Simulation summary

compound & symmetry & case & expt. & functional & result \\
\hline
MgGeO3 & R32 & - & MgGeO3 (ilmenite, R-3): density = 4.97 g/cm³ & r²SCAN & volumetric mass density 5.015 g cm⁻³; average nearest-neighbor distance ⟨d$_{NN}$⟩ 1.924 Å; a 4.992 Å; unit-cell parameter c 13.34 Å; average Ge-site bond length (6 nearest neighbors) 1.918 Å \\
strontium copper nitride SrCuN & P4$_{2}$/mmc & - & - & r²SCAN & volumetric mass density 5.253 g cm⁻³; average nearest-neighbor distance ⟨d$_{NN}$⟩ 2.128 Å; a 3.743 Å; unit-cell parameter c 7.454 Å; average Sr-site bond length (4 nearest neighbors) 2.641 Å \\
La$_{2}$AsS & P4/mmm & - & - & r²SCAN & volumetric mass density 5.771 g cm⁻³; average nearest-neighbor distance ⟨d$_{NN}$⟩ 3.019 Å; a 4.282 Å; unit-cell parameter c 6.038 Å; average S-site bond length (6 nearest neighbors) 3.025 Å \\
Sc3Pd2Pt & P4/mmm & - & - & r²SCAN & volumetric mass density 8.435 g cm⁻³; average nearest-neighbor distance ⟨d$_{NN}$⟩ 2.845 Å; a 3.279 Å; unit-cell parameter c 9.939 Å; average Pt-site bond length (8 nearest neighbors) 2.837 Å \\
Zr4C2SSe & P-6m2 & - & - & r²SCAN & volumetric mass density 6.486 g cm⁻³; average nearest-neighbor distance ⟨d$_{NN}$⟩ 2.436 Å; a 3.453 Å; unit-cell parameter c 12.39 Å; average Zr-site bond length (3 nearest neighbors) 2.334 Å \\
HfTiIr$_{2}$ intermetallic & Imma & - & - & r²SCAN & volumetric mass density 15.71 g cm⁻³; average nearest-neighbor distance ⟨d$_{NN}$⟩ 2.683 Å; a 5.973 Å; length of lattice vector b 7.005 Å; unit-cell parameter c 6.171 Å; average distance between Ti and its 14 nearest neighbours 2.955 Å \\
AlB2-type NbB$_{2}$ & - & - & density = 6.97 g/cm³ (hexagonal), a = 3.102 Å & GGA-PBEsol & volumetric mass density 6.971 g cm⁻³; average nearest-neighbor distance ⟨d$_{NN}$⟩ 2.001 Å; a 3.096 Å; unit-cell parameter c 3.286 Å; average Nb-site bond length (12 nearest neighbors) 2.428 Å \\
Zr$_{2}$SbS & R3m & - & - & r²SCAN & volumetric mass density 6.676 g cm⁻³; average nearest-neighbor distance ⟨d$_{NN}$⟩ 2.668 Å; a 3.785 Å; unit-cell parameter c 20.23 Å; average Zr-site bond length (3 nearest neighbors) 2.577 Å \\
FrTlIBr & P2/m & - & - & r²SCAN & volumetric mass density 5.421 g cm⁻³; average nearest-neighbor distance ⟨d$_{NN}$⟩ 3.568 Å; a 8.931 Å; length of lattice vector b 5.137 Å; unit-cell parameter c 8.972 Å; lattice angle β of the conventional cell 109.3 degrees \\
strontium tin phosphide SrSnP & P4/nmm & - & a = 4.345, c = 8.942 Å (NbCrN type) & r²SCAN & volumetric mass density 4.576 g cm⁻³; average nearest-neighbor distance ⟨d$_{NN}$⟩ 2.661 Å; a 4.378 Å; unit-cell parameter c 8.985 Å; average distance from the P site to the atoms in its nearest-neighbour shell 2.459 Å \\
In$_{4}$NPAs$_{2}$ & P$\bar{4}$m2 & - & - & r²SCAN & volumetric mass density 5.650 g cm⁻³; average nearest-neighbor distance ⟨d$_{NN}$⟩ 2.462 Å; a 4.098 Å; unit-cell parameter c 11.45 Å; average distance from the In site to the atoms in its nearest-neighbour shell 2.477 Å \\
antiperovskite Mn$_{4}$N & Pm$\bar{3}$m & +1% strain applied along the [001] axis & unstrained Mn4N (Pm-3m): density = 6.789 g/cm³ (X-ray density) & r²SCAN & volumetric mass density 6.121 g cm⁻³; average nearest-neighbor distance ⟨d$_{NN}$⟩ 2.155 Å; shortest Mn–neighbor distance in the first coordination shell 1.985 Å; largest Mn–ligand distance in the first coordination shell 2.826 Å; strain averaged over the two transverse directions -0.346 % \\
YCu3Si2 & Cmmm & - & - & r²SCAN & volumetric mass density 6.381 g cm⁻³; average nearest-neighbor distance ⟨d$_{NN}$⟩ 2.524 Å; a 5.094 Å; length of lattice vector b 8.681 Å; unit-cell parameter c 3.951 Å; average Si-site bond length (8 nearest neighbors) 2.492 Å \\
Nb7Ir & I4/mmm & - & - & r²SCAN & volumetric mass density 10.08 g cm⁻³; average nearest-neighbor distance ⟨d$_{NN}$⟩ 2.814 Å; a 4.606 Å; unit-cell parameter c 13.09 Å; average Nb-site bond length (8 nearest neighbors) 2.827 Å \\
scandium gallium nitride Sc$_{7}$GaN$_{8}$ & I4/mmm & - & - & HSE & volumetric mass density 4.640 g cm⁻³; average nearest-neighbor distance ⟨d$_{NN}$⟩ 2.202 Å; a 4.470 Å; unit-cell parameter c 17.78 Å; average Ga-site bond length (6 nearest neighbors) 2.215 Å \\
Ba$_{2}$ScAsS$_{5}$O & I4mm & - & - & r²SCAN & volumetric mass density 4.339 g cm⁻³; average nearest-neighbor distance ⟨d$_{NN}$⟩ 2.428 Å; a 7.044 Å; unit-cell parameter c 8.806 Å; average distance between O and its 2 nearest neighbours 1.908 Å; average distance between S and its 2 nearest neighbours 2.513 Å \\
Rh3PtB4 & C222 & - & - & r²SCAN & volumetric mass density 8.651 g cm⁻³; average nearest-neighbor distance ⟨d$_{NN}$⟩ 1.938 Å; a 5.382 Å; length of lattice vector b 7.254 Å; unit-cell parameter c 5.379 Å; average distance between Pt and its 4 nearest neighbours 2.140 Å \\
Ca$_{4}$Ru intermetallic & Pm$\bar{3}$m & - & - & r²SCAN & volumetric mass density 2.508 g cm⁻³; average nearest-neighbor distance ⟨d$_{NN}$⟩ 3.017 Å; a 5.573 Å; average Ru-site bond length (6 nearest neighbors) 2.786 Å \\
TiGe$_{3}$Te$_{8}$ & P2 & - & - & r²SCAN & volumetric mass density 5.932 g cm⁻³; average nearest-neighbor distance ⟨d$_{NN}$⟩ 2.812 Å; a 5.969 Å; length of lattice vector b 7.847 Å; unit-cell parameter c 7.693 Å; lattice angle β of the conventional cell 91.95 degrees \\
RuNi$_{2}$Al$_{3}$ intermetallic & P$\bar{3}$m1 & - & - & r²SCAN & volumetric mass density 6.739 g cm⁻³; average nearest-neighbor distance ⟨d$_{NN}$⟩ 2.504 Å; a 4.107 Å; unit-cell parameter c 5.050 Å; average Ru-site bond length (8 nearest neighbors) 2.529 Å \\
In$_{2}$NAs & P$\bar{4}$m2 & - & - & GGA-PBEsol & volumetric mass density 6.300 g cm⁻³; average nearest-neighbor distance ⟨d$_{NN}$⟩ 2.357 Å; a 3.965 Å; unit-cell parameter c 10.68 Å; average N-site bond length (4 nearest neighbors) 2.232 Å \\
tungsten vanadium carbide WV$_{2}$C$_{3}$ & Amm2 & - & - & r²SCAN & volumetric mass density 9.205 g cm⁻³; average nearest-neighbor distance ⟨d$_{NN}$⟩ 2.136 Å; a 2.733 Å; length of lattice vector b 2.861 Å; unit-cell parameter c 14.84 Å; average V-site bond length (6 nearest neighbors) 2.132 Å \\
Zn$_{4}$SeSPo$_{2}$ & I$\bar{4}$ & - & - & r²SCAN & volumetric mass density 6.344 g cm⁻³; average nearest-neighbor distance ⟨d$_{NN}$⟩ 2.468 Å; a 5.928 Å; unit-cell parameter c 11.78 Å; average Zn-site bond length (4 nearest neighbors) 2.570 Å \\
Ag$_{2}$Ge$_{4}$Sb$_{5}$As & Cm & - & - & r²SCAN & volumetric mass density 5.705 g cm⁻³; average nearest-neighbor distance ⟨d$_{NN}$⟩ 2.581 Å; a 7.604 Å; length of lattice vector b 12.86 Å; unit-cell parameter c 7.594 Å; lattice angle β of the conventional cell 111.1 degrees \\